Simulation summary

Compound	Symmetry	Case	Theory	Remark	Result	observed
HfSiC2	P3m1	on the lattice of GeSiC2	DFT (r2SCAN)	-	nearest-neighbor distance averaged over all atoms 1.829 Å; average distance from the Hf site to the atoms in its nearest-neighbour shell 2.135 Å	-
ordered Cd<sub>0.2</sub>Zn<sub>0.8</sub>S	No. 160	+3% [0001]/[1-100] shear strain	Stillinger-Weber (force field)	-	E<sub>strain</sub> 1.512 meV atom⁻¹; shearing stress (τ) 0.797 GPa	-
LaIrSi3	I4mm	-	DFT (PBE)	-	volume 18.4 Å³/atom	volume = 17.99 Å³/atom (diffraction)
PtSi	No. 129	-	WC	-	density of states N(E) averaged over approximately E<sub>F</sub> ± 0.2 eV 0.128 states/eV per atom	-
HfTi2IrSi4	Pm	+3% biaxial strain in the (001) plane	MACE-MPA-0 (machine-learned potential)	-	volume 15.3 Å³/atom	-
LiInTe2	P3m1	-	DFT (PBEsol)	doubtful	Hill-averaged shear modulus G<sub>H</sub> 8.47 GPa; Hill-averaged Young's modulus 22.77 GPa; elastic stiffness constant C<sub>11</sub> 43.82 GPa; elastic stiffness constant C<sub>12</sub> 26.52 GPa; elastic stiffness constant C<sub>13</sub> 12.76 GPa; elastic stiffness constant C<sub>33</sub> 34.08 GPa	-
V<sub>2</sub>Mo<sub>2</sub>O<sub>11</sub>	No. 166	uniaxial [0001] strain of -0.5%	r2SCAN+D3(BJ)-ATM	doubtful	m<sub>h</sub>* (harmonic average over directions) 2.076 m0	-
Fe<sub>3</sub>Co<sub>3</sub>Mg<sub>2</sub>C<sub>2</sub>	No. 99	-	PET-OMat-S (machine-learned potential)	without LO-TO splitting	highest optical phonon frequency at Γ 680 cm^-1	-
Co<sub>2</sub>Si	No. 189	at 5 GPa	DFT (r2SCAN)	doubtful	volume 10.8 Å³/atom	Co2Si (Pnma) at ambient pressure: volume = 10.89 Å³/atom (diffraction)
Ti2WMoC4	C2/m	+3% biaxial strain in the (001) plane, other dimensions held	DFT (PBE)	-	density of states N(E) averaged over approximately E<sub>F</sub> ± 0.2 eV 0.354 states/eV per atom; E<sub>strain</sub> 39.40 meV atom⁻¹; mean in-plane stress (negative in compression) 19.16 GPa	-
NbP	I41md	-	DFT (PBE)	-	Hill-averaged shear modulus G<sub>H</sub> 106.6 GPa; Hill-averaged Young's modulus 268.9 GPa; elastic stiffness constant C<sub>11</sub> 322.5 GPa; elastic stiffness constant C<sub>12</sub> 148.7 GPa; elastic stiffness constant C<sub>13</sub> 124.5 GPa; elastic stiffness constant C<sub>33</sub> 266.2 GPa	C11 = 350 GPa (tetragonal non-centrosymmetric, single crystal, 77 K, ultrasound pulse-echo), C33 = 280 GPa (tetragonal, 1.8 K, ultrasound pulse-echo with density)
Sc3AlO6	R3	-	DFT (PBEsol)	doubtful	m<sub>h</sub>* (harmonic average over directions) 1.290 m0	-
BaSr<sub>2</sub>Sn<sub>3</sub>O<sub>9</sub>	No. 123	under biaxial strain of -0.8% in the (001) plane	DFT (PBEsol)	-	m<sub>h</sub>* (harmonic average over directions) 1.404 m0; E<sub>strain</sub> 2.084 meV atom⁻¹; mean in-plane stress (negative in compression) -2.811 GPa	-
ordered Sn<sub>0.5</sub>Ge<sub>0.5</sub>Se<sub>0.5</sub>Te<sub>0.5</sub>	-	two-dimensional crystal, uniaxially strained in-plane by +1.6%, normal to a shortest lattice vector	DFT (LDA)	-	lattice constant a 4.111 Å; length of lattice vector b 4.540 Å; nearest-neighbor distance averaged over all atoms 2.677 Å; vertical height h between the lowest and highest atoms 2.787 Å; distance from selenium to the closest atom in its first coordination shell 2.658 Å; longest center-to-vertex distance in the Se coordination polyhedron 2.663 Å	-
B5P3Sb2	R3m	-	DFT (r2SCAN)	-	lattice constant a 3.418 Å; cell length c 42.04 Å; theoretical density 4.574 g/cm^3; nearest-neighbor distance averaged over all atoms 2.007 Å	-
La<sub>3</sub>Ir<sub>2</sub>	No. 148	-	DFT (r2SCAN)	-	formation enthalpy -0.77 eV/atom	-
BiNbSb<sub>2</sub>O<sub>10</sub>	No. 6	-	DFT (PBEsol)	-	calculated bandgap energy 0.00 eV	-
cubic Ag2O	Pn-3m	-	DFT (LDA)	-	lowest zone-center optical phonon frequency (negative if imaginary) 32.09 cm^-1	-
Ga4As3P	P-43m	on the lattice of Al4As3P	DFT (PBE)	-	m<sub>e</sub>* 0.03 m0	GaP0.25As0.75 (alloy, F-43m): electron mass = 0.15 m_e (5.7e+18 carriers per cm³, 300 K, n-type, reflectivity and Faraday rotation)
CoPt<sub>3</sub>Ge<sub>4</sub>	No. 6	under biaxial strain of -0.8% in the (010) plane	DFT (PBE)	-	volume 15.8 Å³/atom	-
HfSnO4	P-4m2	on the lattice of HfTiO4	GW (G0W0@PBE)	-	calculated bandgap energy 3.38 eV	-
ilmenite-type MgSnO<sub>3</sub>	-	25% unlike-species pairs, R-3 ordering	DFT (PBEsol)	-	lattice constant a 5.279 Å; cell length c 14.10 Å; theoretical density 5.591 g/cm^3; nearest-neighbor distance averaged over all atoms 2.045 Å	MgSnO3 (rhombohedral, R-3): a = 5.234 Å
ordered Si<sub>0.25</sub>Ge<sub>0.75</sub>	No. 187	uniaxial [1-100] strain of +1%	Tersoff (force field)	-	volume 22.1 Å³/atom	-
ordered Si<sub>0.5</sub>Ge<sub>2.5</sub>Sb<sub>4</sub>	No. 6	-	DFT (r2SCAN)	-	formation enthalpy 0.28 eV/atom	-